compound	space group	case	functional	volume [Å³/atom]	experiment
trigonal TiAg	#164	-	PW91	17.6	TiAg (P4/mmm): volume = 17.17 Å³/atom (diffraction)
trigonal PbAs2O6	#162	-	PET-OMAD-S (machine-learned potential)	13.0	-
AlB2-type zirconium boride	#191	+1% biaxial strain in the (10-10) plane	DFT-r2SCAN	10.5	unstrained ZrB2 (P6/mmm): volume = 10.18 Å³/atom (diffraction)
orthorhombic NbMo	#67	-	MACE-MPA-0 (machine-learned potential)	16.9	-